{"compound": "MoCrBr6", "space_group": "Fdd2", "method": "r2SCAN+rVV10", "maximum local magnetic moment [μ_B]": 2.74, "spontaneous magnetization [T]": 0.00, "E(lowest non-FM order) − E(FM) [meV per magnetic atom]": -101}
{"compound": "V2Cs6Cl5F7", "space_group": "P4/mmm", "method": "r2SCAN+U", "remark": "the magnetic order is undecided", "maximum local magnetic moment [μ_B]": 1.50, "spontaneous magnetization [T]": 0.09}
{"compound": "Bi2Mn2Ca", "space_group": "P-3m1", "method": "r2SCAN+rVV10", "maximum local magnetic moment [μ_B]": 4.31, "spontaneous magnetization [T]": 0.00, "E(lowest non-FM order) − E(FM) [meV per magnetic atom]": -216, "experiment": "ordered moment = 3.85 μB (trigonal CaAl2Si2-type, for Mn, neutron diffraction)"}
{"compound": "FrFeF3", "space_group": "C2221", "method": "r2SCAN+U", "maximum local magnetic moment [μ_B]": 3.44, "spontaneous magnetization [T]": 0.00, "E(lowest non-FM order) − E(FM) [meV per magnetic atom]": -11}
{"compound": "IrNiSm2O6", "space_group": "P21/c", "method": "hybrid DFT (HSE06)", "remark": "4f moments left out", "maximum local magnetic moment [μ_B]": 1.70, "spontaneous magnetization [T]": 0.30, "E(lowest non-FM order) − E(FM) [meV per magnetic atom]": 5}
{"compound": "SnFe7N2", "space_group": "P4/mmm", "method": "DFT-PBE", "maximum local magnetic moment [μ_B]": 2.93, "spontaneous magnetization [T]": 0.00, "absolute value of the spin polarization at E_F [%]": 0.0, "E(lowest non-FM order) − E(FM) [meV per magnetic atom]": -7}
{"compound": "Mn3Rb2Te4", "space_group": "P42/mcm", "method": "r2SCAN+rVV10", "maximum local magnetic moment [μ_B]": 4.31, "spontaneous magnetization [T]": 0.00, "E(lowest non-FM order) − E(FM) [meV per magnetic atom]": -242}
{"compound": "O'3-NaNiO2", "space_group": "C2/m", "method": "HSE06+D3", "maximum local magnetic moment [μ_B]": 0.85, "spontaneous magnetization [T]": 0.31, "E(lowest non-FM order) − E(FM) [meV per magnetic atom]": 0.0, "experiment": "ordered moment = 1 μB (monoclinic Jahn-Teller distorted layered structure, powder, for Ni, neutron diffraction)"}
{"compound": "Al4RhMn3", "space_group": "P4/mmm", "method": "DFT (r2SCAN)", "maximum local magnetic moment [μ_B]": 3.17, "spontaneous magnetization [T]": 0.95, "absolute value of the spin polarization at E_F [%]": 23, "E(lowest non-FM order) − E(FM) [meV per magnetic atom]": 7}
{"compound": "FeNiMgO4", "space_group": "Imma", "method": "r2SCAN+U", "maximum local magnetic moment [μ_B]": 3.46, "spontaneous magnetization [T]": 0.32, "absolute value of the spin polarization at E_F [%]": 100, "E(lowest non-FM order) − E(FM) [meV per magnetic atom]": -52.4}
{"compound": "orthorhombic MnNiGe", "space_group": "Pnma", "method": "DFT (r2SCAN)", "maximum local magnetic moment [μ_B]": 3.53, "spontaneous magnetization [T]": 0.98, "absolute value of the spin polarization at E_F [%]": 3, "E(lowest non-FM order) − E(FM) [meV per magnetic atom]": 38.4}
{"compound": "TcMg2O4", "space_group": "Imm2", "method": "DFT-PBE", "maximum local magnetic moment [μ_B]": 1.00, "spontaneous magnetization [T]": 0.00, "E(lowest non-FM order) − E(FM) [meV per magnetic atom]": -339}
{"compound": "FeNi3Cs4O8", "space_group": "Cm", "method": "r2SCAN+U", "remark": "the magnetic order is undecided", "maximum local magnetic moment [μ_B]": 3.60, "spontaneous magnetization [T]": 0.08, "E(lowest non-FM order) − E(FM) [meV per magnetic atom]": -184}
{"compound": "BiCrSe3", "space_group": "Pnma", "method": "r2SCAN+rVV10", "remark": "the magnetic order is undecided", "maximum local magnetic moment [μ_B]": 2.92, "spontaneous magnetization [T]": 0.29, "E(lowest non-FM order) − E(FM) [meV per magnetic atom]": 1}
{"compound": "OsPaSe4", "space_group": "P2/m", "method": "r2SCAN+rVV10", "maximum local magnetic moment [μ_B]": 0.41, "spontaneous magnetization [T]": 0.00, "absolute value of the spin polarization at E_F [%]": 0.0, "E(lowest non-FM order) − E(FM) [meV per magnetic atom]": -5}
{"compound": "Cs2Co2O5", "space_group": "R32", "method": "r2SCAN+U", "maximum local magnetic moment [μ_B]": 2.79, "spontaneous magnetization [T]": 0.00, "E(lowest non-FM order) − E(FM) [meV per magnetic atom]": -446.6}